First-principles data

[DFT-PBEsol] V2AlB6 (P6/mmm), wavelength: 633, thickness: 10: mean absorption of a small sphere in water from 400 to 700 nm = 18.4 μm² per μm³, mean absorption of a small sphere in water from 700 to 1350 nm = 4.1 μm² per μm³, mean ε2 of the transitions between bands from 800 to 2500 nm = 47.6
[DFT-PBEsol] NbPSe (Immm): density = 6.60 g/cm³, energy above competing phases = 27 meV/atom, states at Fermi level = 0.44 per eV per atom
[hybrid DFT (HSE06)] cubic ordered GaAs0.75P0.25 (P-43m, cubic): calculated least direct gap = 1.67 eV; vs experimental value: GaAs0.75P0.25 (alloy, F-43m): band gap = 1.72 eV (film, photoluminescence)
[DFT (r2SCAN)] tetragonal tantalum arsenide (110) surface (I41md, tetragonal): surface energy = 2.05 J/m2
[r2SCAN+rVV10] Ca2Bi10O17 (P1): energy of formation = -1.59 eV/atom
[DFT (r2SCAN)] monoclinic PbTi2O6 (C2/m, monoclinic): calculated Kane energy of the transition across the least direct gap = 0.00 eV
[DFT (r2SCAN)] tetragonal Sc5GeS4 (I4/m, tetragonal): spin polarisation of the current, negative for the minority spin = 0.00 %, lowest plasma frequency of any direction = 4.48 eV, highest plasma frequency of any direction = 5.14 eV, resistivity times mean free path = 14.1 10⁻¹⁶ Ω m², resistivity times mean free path, along the best axis = 12.0 10⁻¹⁶ Ω m², resistivity times mean free path, along the worst axis = 15.4 10⁻¹⁶ Ω m²
[DFT (r2SCAN)] orthorhombic ScTiO (Imma, orthorhombic) (remark: the magnetic order is undecided): largest atomic moment = 0.09 μB, magnetisation = 0.07 T, size of the spin polarisation at Fermi level = 1 %, lead of parallel spins over the best other order = 2 meV per magnetic atom
[r2SCAN+rVV10] cubic PdSbAs (P213, cubic): density = 8.23 g/cm³, energy above competing phases = 10 meV/atom, cohesive energy = 3.78 eV/atom, states at Fermi level = 0.24 per eV per atom
[r2SCAN+rVV10] GaPbBi (I4mm): shear modulus = 8 GPa, Young's modulus = 22 GPa
[DFT (r2SCAN)] Fe3Ni2 (R-3m): volume = 11.4 Å³/atom
[r2SCAN+U] orthorhombic CaAgVO4 (Pnma, orthorhombic): energy of formation = -2.35 eV/atom
[r2SCAN+rVV10] cubic ordered Mg0.75Zn0.25O (Pm-3m, cubic): lattice thermal conductivity in its best direction at 300 K by the Boltzmann equation in r2SCAN = 25.02 W/(m K)
[crystal optics for second-harmonic generation (r2SCAN's bands, shifted to HSE06's gap)] tetragonal Hf3SiO8 (I-42m, tetragonal): shortest phase-matched harmonic = 357 nm, birefringence at 1064 nm = 0.053, walk-off of the best phase-matched direction at 1064 nm = 1.6 degrees
[DFT (r2SCAN)] hexagonal Sc2Fe3Al (10-11) surface (P63/mmc, hexagonal): surface energy = 1.96 J/m2
[PBEsol, with HSE06's band energies] defect chalcopyrite CdAl2Te4 (I-4, tetragonal): weighted electron mobility, the mobility times the density-of-states mass to the power 3/2 = 51 cm²/(V s), electron mobility along c = 290 cm²/(V s)
[DFT (r2SCAN)] monoclinic Ti5Os (30-1) surface (C2/m, monoclinic): work function = 3.49 eV
[r2SCAN+rVV10] cubic RhAsS (P213, cubic): volume = 16.2 Å³/atom
[DFT (r2SCAN)] orthorhombic Hf3Ni4Si4 (Immm, orthorhombic): volume = 13.8 Å³/atom
[DFT (r2SCAN)] Ti2PTe2 (R-3m): root-mean-square Fermi velocity = 4.76 10⁵ m/s, plasma frequency along a = 3.80 eV, plasma frequency along b = 3.80 eV, plasma frequency along c = 2.01 eV, mean plasma frequency within the layers in r2SCAN = 3.80 eV
[DFT (r2SCAN)] tetragonal TlCl2 (001) surface (I41/a, tetragonal): ionization energy = 7.71 eV
[DFT (r2SCAN)] Ba3Sc2O6 (I4/mmm): energy of formation = -3.33 eV/atom
[ensemble Monte Carlo (on r2SCAN's valleys corrected by HSE06, with an input set by hand)] CdSc2S4 (Fd-3m), bands: hse06, direction: fastest, kelvin: 300, field: 100, length: 50, deformation: 3 (remark: with an input chosen by hand): mean velocity of electrons over their first 50 nm at 100 kV/cm = 1.17 10⁷ cm/s, electron mobility along the field by Monte Carlo = 220 cm²/(V s)
[hybrid DFT (HSE06)] Cd3SiO5 (P4/nmm): calculated least direct gap = 2.52 eV, calculated band gap with spin-orbit coupling = 2.51 eV
[the Bethe-Salpeter equation for an X-ray absorption spectrum (on r2SCAN's bands)] orthorhombic BiCdS2Cl (Pnma, orthorhombic) (remark: at one of S's 2 sites): cross-section at the first peak of the S K edge by the Bethe-Salpeter equation = 0.34 Mb
[hybrid DFT (HSE06)] orthorhombic Ho2SeS2 (Fddd, orthorhombic): energy of formation = -2.26 eV/atom
[DFT (r2SCAN)] orthorhombic Nb4GaC2 (Cmcm, orthorhombic): shear modulus = 108 GPa, Young's modulus = 279 GPa
[hybrid DFT (HSE06)] rock-salt calcium oxide (Fm-3m, cubic): energy of formation = -3.00 eV/atom; vs experimental value: formation enthalpy = -635.09 kJ/mol
[r2SCAN+rVV10] orthorhombic Ba2ZnSe3 (Pnma, orthorhombic): energy of formation = -1.89 eV/atom
[r2SCAN, with independent particles] orthorhombic Ta2NbPt3 (Pmma, orthorhombic): film's extinction coefficient k at 365 nm = 2.57, film's refractive index n at 365 nm = 2.66
[DFT (r2SCAN)] Ca4Bi2O9 (P-3c1): net moment = 0.00 μB/atom
[r2SCAN+rVV10] Tl4Te3Se (I4/mcm): bulk modulus = 35 GPa